First-principles data

According to r2SCAN, LaBi3O4S2 (Amm2, No. 38) has a cell volume per atom of 18 Å³/atom.
According to r2SCAN, VSbO5 (Cmcm, No. 63) has a cell volume per atom of 16 Å³/atom.
According to r2SCAN, ThIr (Pnma, No. 62) has a cell volume per atom of 24 Å³/atom.
According to r2SCAN, RbNa2Mg2Sb4 (P4/nmm, No. 129) has a cell volume per atom of 30 Å³/atom.
According to HSE06, NaCdAs (Pnma) has a cell volume per atom of 23 Å³/atom. In experiments on NaCdAs (Pnma), the volume is 22.71 Å³/atom (diffraction).
According to HSE06, Th2N2Se (P63/mmc, No. 194) has a cell volume per atom of 20 Å³/atom.
According to r2SCAN, Ra2PdZrO6 (P-3m1, No. 164) has a cell volume per atom of 17 Å³/atom.
At the PBEsol level, Ir2TaAl (I4/mmm) shows a cell volume per atom of 15 Å³/atom.